According to DFT-r2SCAN, hexagonal W$_{3}$TaC$_{4}$ (P$\bar{6}$m2) has a ΔE$_{f}$ of -0.19 eV per atom.
At the r²SCAN+U level, triclinic Mn$_{4}$SbI$_{5}$ (P$\bar{1}$) shows a V/N of 38.8 Å3/atom.
At the DFT-r2SCAN level, tetragonal K$_{4}$Rb$_{2}$Te$_{3}$ (I4/mmm) shows a ΔE$_{f}$ of -1.22 eV per atom.
At the r²SCAN+U level, MnO2 (C2/m) shows a V/N of 12.2 Å3/atom. In experiments on MnO2 (P42/mnm), the volume is 9.24 Å³/atom (diffraction).
According to r²SCAN+rVV10, rhombohedral YNa$_{3}$Br$_{6}$ (R$\bar{3}$) has a calculated E$_{g}$ of 4.91 eV.
According to r²SCAN+U, ZnFeF4 (Cmmm) has a crystallographic density D$_{x}$ of 4.60 g/cm^3 and a formation energy with respect to competing phases of 7 meV/atom.
According to PBEsol+U+V (U and V by linear response), monoclinic MnS$_{2}$O$_{7}$ (C2) has a PBEsol+U+V max. site moment of 4.29 μB.
At the r²SCAN+rVV10 level, cubic CaRa$_{2}$Cl$_{6}$ (Fm$\bar{3}$m) shows a V/N of 28.0 Å3/atom.
At the DFT-r2SCAN level, tetragonal Co$_{4}$Fe$_{2}$SiAs (P4/mmm) shows a crystallographic density D$_{x}$ of 8.15 g/cm^3, a formation energy with respect to competing phases of 95 meV/atom, a cohesive energy (E$_{coh}$) of 4.69 eV per atom and a Fermi-level density of states of 0.32 per eV per atom.
According to DFT-r2SCAN, orthorhombic HgNi$_{2}$Sc$_{2}$ (Cmmm) has a V/N of 17.0 Å3/atom.
At the DFT-r2SCAN level, KGaF4 (P-6) shows a bulk modulus of 24 GPa.
According to r²SCAN+rVV10, Mg5(OH)10·18H2O (P1) has a V/N of 6.7 Å3/atom.